Rb2K2Na4SeS3 (I4mm) by DFT (r2SCAN) → electron effective mass m* 0.30 m0
SiGe9 (I-4m2), +0.8% uniaxial strain along [110] by PET-OMAD-S (machine-learned potential) (remark: without LO-TO splitting) → highest optical phonon frequency at Γ 378 cm⁻¹
Au1 O3 V1 (Cm, No. 8) by PET-OMAD-S (machine-learned potential) → lowest ω_opt(Γ) (< 0 if imaginary) 110.0 cm⁻¹
Al1 In2 Ir3 (P4/mmm, No. 123), +1.2% biaxial strain in the (001) plane by DFT (r2SCAN) → a-axis lattice constant 3.054 Å, unit-cell parameter c 10.17 Å, density 14.59 g/cm^3, average nearest-neighbour interatomic distance 2.704 Å, shortest bond length from Al to its first coordination sphere 2.611 Å, largest Al–ligand distance in the first coordination shell 2.611 Å
CdCN2 (R-3m) by DFT (r2SCAN) → density of states N(E) averaged over approximately EF ± 0.2 eV 0.135 states/eV per atom
h-BN (P63/mmc), +1.5% shear strain between [0001] and [1-100] by r²SCAN+rVV10 → calculated lowest direct bandgap 5.176 eV; vs experiment: BN (hexagonal layered, P63/mmc): smallest direct gap = 6.36 eV (film, 300 K, photocurrent excitation spectroscopy)
Sr2PtO4 (Cmmm) by MACE-MPA-0 (machine-learned potential) → shear modulus (VRH average) 37.06 GPa, E_VRH 96.84 GPa, VRH Poisson's ratio 0.307, polycrystalline longitudinal elastic wave velocity vl 4.685 km s⁻¹, polycrystalline shear wave velocity 2.474 km s⁻¹, elastic-constant Debye temperature TD 320.1 K
TiAu4 (I4/m) by PBEsol+SOC → density of states N(E) averaged over approximately EF ± 0.2 eV 0.676 states/eV per atom
Mg1 O2 Zn1 (Pmc21, No. 26) by hybrid DFT (HSE06) → ΔHf -2.16 eV per atom
TiNiGa (P-62m), +1% biaxial strain in the (10-10) plane by MACE-MPA-0 (machine-learned potential) → volume 14.1 Å^3/atom; vs experiment: unstrained TiNiGa (P-62m): volume = 14.08 Å³/atom (diffraction)
Cu4 Ni2 Sb3 Sn3 (R32, No. 155), +2% biaxial strain in the (11-20) plane by DFT (PBEsol) → density of states N(E) averaged over approximately EF ± 0.4 eV 0.411 states/eV per atom, mean in-plane stress (negative in compression) 2.702 GPa
N1 Nb1 O2 Sr1 (Ima2, No. 46) by DFT (r2SCAN) → density 5.710 g/cm^3, average nearest-neighbour interatomic distance 2.106 Å, a-axis lattice constant 5.705 Å, b 5.731 Å, unit-cell parameter c 8.060 Å, mean bond length between the Nb site and its 6 nearest neighbours 2.041 Å
Cu2 Si1 (P-62m, No. 189) by r²SCAN+rVV10 → density of states N(E) averaged over approximately EF ± 0.2 eV 0.207 states/eV per atom
Ca2 Cd1 Se4 Te2 Zn3 (P1, No. 1) by DFT (r2SCAN) (remark: without LO-TO splitting) → highest optical phonon frequency at Γ 239 cm⁻¹
zinc-blende BeS (F-43m), +1.5% biaxial strain in the (001) plane by PBEsol on HSE06 bands+SOC → isotropically averaged electron mobility μe at room temperature 518.3 cm²/(V s), mean electron mobility in the plane of strain at room temperature 642.3 cm²/(V s), electron mobility μe normal to the strain plane at room temperature 270.2 cm²/(V s), isotropically averaged hole mobility (T = 300 K) 185.9 cm²/(V s), mean mobility of holes parallel to the strained plane at room temperature 181.9 cm²/(V s), μh (300 K, perpendicular to the strained plane) 193.9 cm²/(V s)
Ge1 O4 Pb1 (I41md, No. 109) by r²SCAN+rVV10 → electron effective mass m* 0.13 m0
cubic cadmium peroxide (Pa-3, No. 205), -1.2% biaxial strain in the (110) plane by DFT (r2SCAN) (remark: without LO-TO splitting) → highest optical phonon frequency at Γ 879 cm⁻¹
Sn3Ge2C (I-4m2) by DFT (r2SCAN) → ΔHf 0.46 eV per atom
HfZnGa2 (P4/mmm), on the lattice of TiZnGa2 by DFT (r2SCAN) → electron-phonon resistivity at 300 K 5.6 micro-ohm cm
K2NiF4-type dibarium stannate by rigid-ion Morse (force field) → volume 16.4 Å^3/atom; vs experiment: volume = 16.17 Å³/atom (diffraction)
MnO (Cmc21) by AM05 → net magnetization 0.00 μB per atom
SrCaSc4O8 (F-43m) by hybrid DFT (HSE06) → lowest ω_opt(Γ) (< 0 if imaginary) 158.6 cm⁻¹
NbVO5 (Pmn21) by r²SCAN+D3(BJ) (remark: doubtful: the cell and its end members may not have kept one structure) → mixing enthalpy with respect to Pmmn V2O5 and Pmmn Nb2O5 22.30 meV/atom
Nb2 Ti1 (P63/mmc, No. 194) by HISS (remark: doubtful: the cell and its end members may not have kept one structure) → mixing enthalpy (reference states: Ti and Nb, both in space group P6/mmm) 9.806 meV/atom
Ge5 Si3 (Cm, No. 8), -1% biaxial strain in the (010) plane by DFT (PBEsol) (remark: without LO-TO splitting) → highest optical phonon frequency at Γ 411 cm⁻¹
Al2 Ca1 Se4 (I422, No. 97) by optB88-vdW → ΔHf -1.34 eV per atom
SrZrSi2O7 (C2), +2% biaxial strain in the (001) plane by hybrid DFT (HSE06) → calculated lowest direct bandgap 6.298 eV
CaLaPd2As2 (P-3m1) by DFT (PBEsol) → electron-phonon resistivity at 300 K 21.9 micro-ohm cm
MgLaSn (I4/mmm) by DFT (r2SCAN) → C33 109.0 GPa, C44 27.75 GPa, VRH Poisson's ratio 0.227, polycrystalline longitudinal elastic wave velocity vl 4.323 km s⁻¹, polycrystalline shear wave velocity 2.569 km s⁻¹, elastic-constant Debye temperature TD 276.0 K
Rh1 Sn1 (P63/mmc, No. 194), on the lattice of RhBi by WC (remark: without LO-TO splitting) → highest optical phonon frequency at Γ 172 cm⁻¹
Pb3 S3 Se1 Zn1 (R3m, No. 160) by DFT (PBEsol) → ΔHf -0.49 eV per atom
Ca2 Ge2 Se1 Te3 (Pm, No. 6) by rev-vdW-DF2 → hole effective mass (harmonic mean over directions) 0.599 m0, mixing enthalpy with respect to R-3m CaGeTe2 and R-3m CaGeSe2 13.86 meV/atom